Calculations on RbK2MnCl6 (P21/c) with r²SCAN+U+rVV10 yield a site moments (Mn) of 3.78 μB. With r²SCAN+rVV10, we obtain for RbNaSe (P4/nmm) an electron effective mass of 0.27 m_e. With DFT (r2SCAN), we obtain for Zr4C2BiS (P-6m2) a mean Bader basin volume (Zr) of 13.6 Å³, a mean Bader basin volume (C) of 15.4 Å³, a mean Bader basin volume (Bi) of 30.4 Å³ and a mean Bader basin volume (S) of 21.6 Å³. With DFT (r2SCAN), we obtain for La12MgCo6 (Im-3) a Curie Weiss temperature of 178 K. Calculations on Ti2PdAl3 (P6_3/mmc) with DFT (r2SCAN) yield a states at the Fermi level of 0.52 per eV per atom. Calculations on CsCaHfF7 (Cmcm) with DFT (r2SCAN) yield an energy above hull of 0.0 meV/atom, a cohesive energy of 5.52 eV/atom, a density of 4.78 g/cm³ and a formation energy with spin-orbit coupling of -3.988 eV/atom. With hybrid DFT (HSE06), we obtain for magnesium hexafluorostannate (MgSnF6) (Fm-3m) a calculated least direct gap of 7.58 eV, a calculated band gap with spin-orbit coupling of 7.57 eV and a calculated least direct gap with spin-orbit coupling of 7.57 eV. Calculations on C7H8N2O2 (Cc) with r²SCAN+rVV10 yield a volume of 8.7 Å³/atom. In the lab, C7H8N2O2 (Cc) shows a volume of 9.56 Å³/atom (150 K, diffraction). With DFT (r2SCAN), we obtain for NiAs-type aluminum arsenide an elastic constant (C11) of 160 GPa, an elastic constant (C12) of 63.9 GPa, an elastic constant (C13) of 51.3 GPa, an elastic constant (C33) of 187 GPa and an elastic constant (C44) of 30.3 GPa. Calculations on Tl3HoSb2S6 (C2/m) with r²SCAN+rVV10 yield an electrons per atom (filled shells, Sb 5p) of 2.2, an electrons per atom (filled shells, S 3p) of 4.6 and a band centre from the valence band top (filled shells, S 3p) of -2.61 eV. With DFT (r2SCAN), we obtain for ScTaPd2Sn2 (Pmn2_1) an electron mass (along c) of 0.52 m_e, an electron mass (along a) of 0.79 m_e and an electron mass (along b) of 1.2 m_e. Calculations on Mg2CuAu3 (Cmmm) with DFT (r2SCAN) yield a mean Bader charge (Mg) of 1.63 e, a mean Bader charge (Cu) of 0.28 e and a mean Bader charge (Au) of -1.18 e. With r²SCAN+rVV10, we obtain for Fr2CaAt4 (I4/mmm) a nearest neighbours (Ca–At) of 3.11 Å and a nearest neighbours (Fr–At) of 3.92 Å. Calculations on TaPd5Cu2 (I4/mmm) with DFT (r2SCAN) yield a states at Fermi level with spin-orbit coupling of 0.31 per eV per atom. Calculations on PdAl4Ge (I4_1/amd) with DFT (r2SCAN) yield an elastic constant (C11) of 123 GPa, an elastic constant (C12) of 80.1 GPa, an elastic constant (C13) of 78.3 GPa, an elastic constant (C33) of 144 GPa, an elastic constant (C44) of 61.3 GPa and an elastic constant (C66) of 56.4 GPa. Calculations on Bi6GaO12 (R-3) with DFT (r2SCAN) yield a resistivity times mean free path along worst axis of 48.2 ×10⁻¹⁶ Ω m² and a spin polarisation of current of -2 %.